{"compound": "ordered AlAs₀.₂₅Sb₀.₇₅", "space_group": "Cm", "method": "PBE0", "computed smallest direct gap [eV]": 2.119}
{"compound": "ordered W₀.₅Mo₀.₅O₃", "system": "isolated sheet, biaxially strained in plane by +1.6%", "method": "HSE06@PBE", "computed smallest direct gap [eV]": 4.324}
{"compound": "GaAl₂BN₄", "space_group": "P3m1", "method": "HSE06@PBE", "computed smallest direct gap [eV]": 4.854}
{"compound": "ScBaPI₂", "space_group": "P-6m2", "system": "6 GPa", "method": "PBE0", "computed smallest direct gap [eV]": 2.076}
{"compound": "NaC", "space_group": "I41/acd", "system": "+0.75% biaxial strain in the (001) plane", "method": "GLLB-SC", "computed smallest direct gap [eV]": 6.549}
{"compound": "Ge2Sb2S5", "space_group": "Cm", "method": "r²SCAN", "computed smallest direct gap [eV]": 0.418}
{"compound": "GaB5N4P2", "space_group": "Cm", "system": "at 2 GPa", "method": "LDA", "computed smallest direct gap [eV]": 1.526}
{"compound": "InGaAlP3", "space_group": "P3m1", "method": "PBEsol+D3(BJ)", "computed smallest direct gap [eV]": 1.068}
{"compound": "epsilon-FeSi", "space_group": "P213", "system": "-4.5% uniaxial strain along [111], other dimensions held", "measured": "unstrained FeSi (cubic FeSi (B20), P213): smallest direct gap 0.07 eV (single crystal, 7 K, spectroscopic ellipsometry)", "method": "HSEsol", "remark": "doubtful: the step to a band edge, which was taken from another method's bands, may not hold here", "computed smallest direct gap [eV]": 1.252}
{"compound": "Pb2ZrTiO6", "space_group": "P4/mmm", "system": "at 7.5 GPa", "method": "HSE06", "computed smallest direct gap [eV]": 3.322}
{"compound": "1T-HfS₂", "system": "+3% biaxial strain in (0001), no Poisson relaxation", "method": "GW (G0W0@PBE)", "computed smallest direct gap [eV]": 2.934}
{"compound": "NaLaZr₂O₆", "space_group": "Imm2", "method": "HSE06@PBE", "computed smallest direct gap [eV]": 5.763}
{"compound": "ordered Ga₀.₅Al₀.₅Sb", "space_group": "P3m1", "method": "PBE0@PBE", "computed smallest direct gap [eV]": 1.580}
{"compound": "In4AlP2Sb3", "space_group": "Imm2", "system": "-1% biaxial strain in the (001) plane", "method": "r²SCAN", "computed smallest direct gap [eV]": 0.340}
{"compound": "ordered Ga₀.₅Al₀.₅NO₄", "space_group": "C2", "method": "B3LYP", "computed smallest direct gap [eV]": 6.520}
{"compound": "NaCdHBr₂", "space_group": "Pmmm", "system": "lattice parameters set to NaZnHBr₂ values", "method": "HSE06@PBE", "computed smallest direct gap [eV]": 3.581}